First-principles data

| Crystal | Symmetry | System | Method | Volume [Å³ per atom] | observed |
|---|---|---|---|---|---|
| NaOH | R3m | - | GGA-PBEsol | 10.1 | NaOH (P21/m): volume = 10.98 Å³/atom (diffraction) |
| ordered Ga0.6Al0.4P | R3m | - | DFT-LDA | 19.8 | - |
| Pb3SnTe4 | Cmmm | - | GGA-PBEsol | 32.9 | - |
| Au2ZnGeS4 | I-42m | 6 GPa | SevenNet-l3i5+D3(BJ) (machine-learned potential) | 19.9 | - |